At the r2SCAN meta-GGA level, Os3Sn7 in Im-3m, no. 229 shows a magnetization M of 0.00 μB/atom.
At the r2SCAN meta-GGA level, RbZnAs in P-6m2, no. 187 shows a mass per unit volume of 4.41 g/cm^3, a ΔE vs. competing phases of -85 meV atom⁻¹ and an E_coh per atom of 2.27 eV/atom.
Experimentally, SrSO4 (Pnma) has a highest zone-centre phonon of 1190 cm⁻¹ (295 K, Raman spectroscopy). At the HSE06 hybrid DFT level, celestine (strontium sulphate) (remark: without LO-TO splitting) shows a highest Γ-point phonon frequency of 1271 cm⁻¹.
According to r2SCAN meta-GGA, PtBeSi in F-43m has a mass per unit volume of 8.99 g/cm^3, a ΔE vs. competing phases of 51 meV atom⁻¹ and a D(E_F) of 0.36 per eV per atom.
At the a symmetry test for piezoelectricity level, tetragonal LiYO2 shows a magnitude of the longitudinal piezoelectric coefficient d_33 along c of 0.0 pC/N, a maximum thickness-extensional electromechanical coupling k_t² of 0.0 %, a maximum longitudinal piezoelectric coefficient d_33 of 0.0 pC/N, a maximum longitudinal piezoelectric stress coefficient of 0.00 C/m², a largest thin-film transverse piezoelectric coefficient e31,f of 0.00 C/m² and a highest longitudinal piezoelectric g constant of 0 mV m/N.
According to r2SCAN meta-GGA, PdBeH in P4/mmm, no. 123 has a magnetization M of 0.00 μB/atom.
At the r2SCAN+rVV10 level, ZnC2 in P-3m1 shows a theoretical band gap E_g of 0.00 eV.
At the r2SCAN meta-GGA level, V2FeH2 in I4/mmm, no. 139 shows a ΔE vs. competing phases of 69 meV atom⁻¹.
When LiGaO2 (Pna21) is measured, the band gap is 5.2 eV. At the HSE06 hybrid DFT level, lithium metagallate in Pna21, no. 33 shows a theoretical band gap E_g of 5.12 eV.
According to PBE with spin-orbit coupling, by independent particles and with the shift to HSE06's gap, at long wavelengths, stannous chlorofluoride in Pnma, no. 62 (gap: HSE06, wavelength: 532, thickness: 500) has an independent-particle refractive index with SOC in the long-wavelength limit of 2.04 and an independent-particle birefringence in the long-wavelength limit including SOC of 0.101.
At the r2SCAN meta-GGA level, ZrTaCN in P4/mmm, no. 123 shows a mass per unit volume of 10.68 g/cm^3, an E_coh per atom of 7.74 eV/atom and a D(E_F) of 0.32 per eV per atom.
In the lab, KAg2SbS4 (I-42m) shows a volume of 25.01 Å³/atom (diffraction). According to r2SCAN meta-GGA, KAg2SbS4 in I-42m, no. 121 has a V/N of 25.4 Å³ per atom.